Computed values

| formula | space group | experimental value | theory | atomic volume [Å³ per atom] |
|---|---|---|---|---|
| Heusler Pd2LiGe | - | - | vdW-DF-cx | 13.5 |
| rock-salt strontium selenide | Fm-3m | volume 30.23 Å³/atom (diffraction) | LAK | 31.6 |
| GaTi2 | P63/mmc | volume 16.15 Å³/atom (diffraction) | HSEsol | 15.7 |
| LaCuOS (lanthanum copper oxysulfide) | P4/nmm | volume 17.00 Å³/atom (diffraction) | LAK | 17.6 |
| C15 Co2Zr | - | volume 13.89 Å³/atom (diffraction) | r2SCAN meta-GGA | 14.0 |
| CsCl-type CsAu | Pm-3m | volume 38.60 Å³/atom (293 K, diffraction) | vdW-DF2 | 44.1 |
| Na2SiO3 | Cmc21 | volume 12.58 Å³/atom (diffraction) | vdW-DF2 | 13.3 |
| AlTi2N MAX phase | - | - | r²SCAN, at 300 K with vibrations | 13.2 |
| orpiment (arsenic(III) sulfide) | P21/c | volume 23.14 Å³/atom (diffraction) | vdW-DF2 | 27.7 |
| zeta-Fe2N-type divanadium carbide | - | volume 10.99 Å³/atom (diffraction) | MS2 | 10.7 |
| YbB6 | Pm-3m | - | vdW-DF-cx | 9.9 |
| tetragonal Heusler SnFeRh2 | - | - | rev-vdW-DF2 | 14.9 |
| LaCuOSe (lanthanum copper oxyselenide) | P4/nmm | volume 18.19 Å³/atom (diffraction) | r²SCANh | 18.1 |
| CdCs2Ge3S8 | P212121 | volume 28.32 Å³/atom (293 K, diffraction) | optB86b-vdW | 27.9 |
| La2Zr2O7 (lanthanum zirconate) | Fd-3m | volume 14.35 Å³/atom (diffraction) | r2SCAN meta-GGA | 14.4 |
| Magnéli phase W10O29 | - | volume 13.67 Å³/atom (diffraction) | DFT (PBE) | 14.2 |
| Rh3Hf | Pm-3m | volume 14.96 Å³/atom (diffraction) | BLYP | 16.1 |
| SrFe2As2 (Sr-122) | I4/mmm | volume 19.04 Å³/atom (diffraction) | r²SCAN+rVV10 | 19.6 |
| GaY | Cmcm | volume 23.79 Å³/atom (diffraction) | DFT (PBE) | 24.1 |
| cadmoindite (cadmium indium sulfide) | - | volume 22.48 Å³/atom (diffraction) | DFT (PBE) | 23.9 |
| BiRbGeS4 | P21/c | volume 27.41 Å³/atom (153 K, diffraction) | HSEsol | 27.1 |
| orthorhombic lanthanum scandate | - | volume 13.31 Å³/atom (diffraction) | MS2 | 13.2 |
| Ir3Ge7-type molybdenum antimonide | - | - | r²SCAN+D3 | 21.9 |
| CaC2 (calcium acetylide) | I4/mmm | CaC2 (P-1): volume 16.32 Å³/atom (diffraction) | PBE0 | 16.0 |
| SbF3 (antimony(III) fluoride) | Ama2 | volume 16.76 Å³/atom (diffraction) | r²SCAN+rVV10 | 15.5 |
| MnBr2 (manganese bromide) | P-3m1 | - | r2SCAN meta-GGA | 28.1 |
| L12 Pd3Sn | Pm-3m | volume 15.71 Å³/atom (diffraction) | HSE06 hybrid DFT | 16.0 |
| EuIr2Si2 | I4/mmm | volume 16.78 Å³/atom (diffraction) | r²SCAN+D3 | 16.8 |
| sillenite-type Bi12GeO20 | - | volume 15.82 Å³/atom (diffraction) | HSE06 hybrid DFT | 16.1 |
| M'-yttrium tantalate | - | volume 12.21 Å³/atom (diffraction) | HSEsol | 11.9 |
| SnIrZr | P-62c | SnIrZr (P-62m): volume 18.88 Å³/atom (diffraction) | PET-MAD (a learned potential that was trained on r²SCAN), at its own relaxed structure and not DFT's | 19.2 |
| cotunnite (PbCl2) | Pnma | volume 25.91 Å³/atom (diffraction) | rVV10 | 26.6 |